{"compound": "Cu₂MgSiS₄", "space_group": "#31", "system": "(110) surface", "method": "r2SCAN+U", "surface formation energy [J/m²]": 0.4}
{"compound": "DyIr2Si2", "space_group": "P4/nmm", "method": "linear response in r2SCAN", "λep": 0.61}
{"compound": "α-sodium molybdate", "method": "DFT (r2SCAN)", "D_calc [g/cm³]": 3.67, "formation energy with respect to competing phases [meV atom⁻¹]": -103, "crystal binding energy relative to isolated atoms [eV/atom]": 4.97, "measured": "density 3.6 g/cm³ (cubic, H1_1 type)"}
{"compound": "Tl₃AlCl₆", "space_group": "#36", "system": "(310) surface", "method": "r2SCAN+rVV10", "surface formation energy [J/m²]": 0.1}
{"compound": "Ag₂GeTeSe₂", "space_group": "#44", "method": "DFT (r2SCAN)", "ΔEf [eV/atom]": -0.2}
{"compound": "Ca2GaGeN", "space_group": "P21/m", "method": "r2SCAN+rVV10", "net magnetic moment μ [μB/atom]": 0.0}
{"compound": "MoPt₂", "space_group": "#71", "system": "(001) surface", "method": "r2SCAN+rVV10", "electron work function [eV]": 5.6}
{"compound": "Y₂Fe₁₂Co₅", "space_group": "#166", "system": "(011̄2) surface", "method": "DFT (r2SCAN)", "surface formation energy [J/m²]": 2.2}
{"compound": "NaSbTe2", "space_group": "R-3m", "method": "r2SCAN+rVV10", "computed E_gap [eV]": 1.0, "measured": "NaSbTe2 (alloy, Fm-3m): band gap 0.47 eV"}
{"compound": "Ag2CdSiTe4", "space_group": "I-4", "system": "temperature: 300", "method": "Boltzmann equation in r2SCAN", "direction-averaged lattice contribution to the thermal conductivity at room temperature from Boltzmann transport theory at the r2SCAN level [W m-1 K-1]": 1.02, "r2SCAN phonon thermal conductivity κph in the direction of poorest heat conduction at room temperature [W m-1 K-1]": 1.01, "lattice thermal conductivity anisotropy κ_max/κ_min at room temperature (r2SCAN)": 1.01, "mode-averaged phonon linewidth normalized by frequency at room temperature with the r2SCAN meta-GGA [%]": 4.9, "r2SCAN BTE coherent share of κ_lat at room temperature [%]": 8.96}
{"compound": "SrFeP₂O₇", "space_group": "#14", "method": "r2SCAN+U", "ΔEf [eV/atom]": -2.7}
{"compound": "ZrCu₄Ag", "space_group": "#216", "method": "DFT (r2SCAN)", "net magnetic moment μ [μB/atom]": 0.0}
{"compound": "Ti2Co3Sn2", "space_group": "R3m", "method": "DFT (r2SCAN)", "remark": "the magnetic order is undecided", "net magnetic moment μ [μB/atom]": 0.0}
{"compound": "V8Be", "space_group": "I4/mmm", "method": "DFT (r2SCAN)", "ΔEf [eV/atom]": 0.0}
{"compound": "MnIr₆Ga₅", "space_group": "#71", "method": "DFT (r2SCAN)", "shear elastic modulus [GPa]": 94, "Young's modulus [GPa]": 250}
{"compound": "La₃TbO₆", "space_group": "#148", "system": "(213̄4) surface", "method": "DFT (r2SCAN)", "remark": "4f levels left out", "ionization potential [eV]": 4.3}
{"compound": "Sr₂MnGe₂O₇ melilite", "method": "hybrid DFT (HSE06)", "remark": "with a line 80% as strong at 721 cm⁻¹", "frequency ω of the mode with the highest IR intensity at the HSE06 level [cm⁻¹]": 313}
{"compound": "MnTi2F9", "space_group": "Cc", "method": "r2SCAN+U", "cell volume per atom [Å³/atom]": 14}
{"compound": "CuGa₃As₂Se₂", "space_group": "#115", "method": "DFT (r2SCAN)", "r2SCAN electron-phonon coupling constant λ at a doping of 0.05 holes per atom": 0.142, "Allen–Dynes log-average phonon frequency (0.05 holes/atom, r2SCAN) [meV]": 11.2, "anisotropic Tc at a doping of 0.05 holes per atom (r2SCAN) [K]": 0.0, "r2SCAN superconducting transition temperature at a doping of 0.05 holes per atom [K]": 0.0}
{"compound": "Fe₅Al₂Si", "space_group": "#139", "method": "DFT (r2SCAN)", "cell volume per atom [Å³/atom]": 12}
{"compound": "LiPdAl₂", "space_group": "#225", "method": "DFT (r2SCAN)", "ΔEf [eV/atom]": -0.6}
{"compound": "YTiSbO₆", "space_group": "#33", "method": "hybrid DFT (HSE06)", "cell volume per atom [Å³/atom]": 12}
{"compound": "Li₄Ni₃Ti₅O₁₆", "space_group": "#8", "method": "r2SCAN+U", "frequency of the lowest-lying optic mode at the zone centre [cm⁻¹]": 60}
{"compound": "calcium lanthanum sulfide", "space_group": "#122", "method": "Boltzmann equation in r2SCAN+rVV10", "r2SCAN BTE coherent share of κ_lat at room temperature [%]": 11.47, "κL,max/κL,min at room temperature (r2SCAN, BTE)": 1.17, "worst-direction phonon thermal conductivity kph at room temperature (Boltzmann transport, r2SCAN) [W m-1 K-1]": 1.80, "average relative linewidth ⟨Γ/ω⟩ at room temperature from the r2SCAN phonon Boltzmann equation [%]": 2.13, "direction-averaged lattice thermal conductivity κL at room temperature from dispersion-corrected r2SCAN [W m-1 K-1]": 2, "measured": "CaLa2S4 (I-43d): thermal conductivity 1.7 W/(m K)"}
{"compound": "LaNi₅Ge₂", "space_group": "#71", "system": "(012) surface, no spin", "method": "DFT (r2SCAN)", "surface formation energy [J/m²]": 1.5}
{"compound": "HfZr₅N₆", "space_group": "#12", "system": "compare: mixture", "method": "LDA against the same mixture relaxed again", "LDA energy relative to the mixture of competing phases [meV atom⁻¹]": 10}
{"compound": "Ag₂ScAlO₄", "space_group": "#164", "method": "Boltzmann equation in r2SCAN", "r2SCAN BTE coherent share of κ_lat at room temperature [%]": 1.46, "κL,max/κL,min at room temperature (r2SCAN, BTE)": 1.23, "worst-direction phonon thermal conductivity kph at room temperature (Boltzmann transport, r2SCAN) [W m-1 K-1]": 18.24, "average relative linewidth ⟨Γ/ω⟩ at room temperature from the r2SCAN phonon Boltzmann equation [%]": 1.63, "r2SCAN direction-averaged lattice thermal conductivity κL at room temperature [W m-1 K-1]": 19.6}
{"compound": "Ba₄Ag₃Zn", "space_group": "#25", "method": "r2SCAN with the coupling to phonons", "electronic heat capacity coefficient γel (r2SCAN functional) [mJ/(mol K²)]": 21.02}
{"compound": "Zr3Cu2Tl2", "space_group": "I4/mmm", "method": "DFT (r2SCAN)", "net magnetic moment μ [μB/atom]": 0.0}
{"compound": "MnCuSb₂", "space_group": "#164", "method": "DFT (r2SCAN)", "largest site-resolved magnetic moment [μ_B]": 3.68, "volume magnetization μ0M [T]": 0.00, "absolute spin polarisation at the Fermi level [%]": 0.00, "energy change from FM to the most stable non-FM ordering [meV per magnetic atom]": -49}
{"compound": "CuMn2Te4", "space_group": "Fd-3m", "method": "DFT (r2SCAN)", "net magnetic moment μ [μB/atom]": 1.0}
{"compound": "ScSiH", "space_group": "#63", "system": "(041) surface", "method": "DFT (r2SCAN)", "electron work function [eV]": 4.1}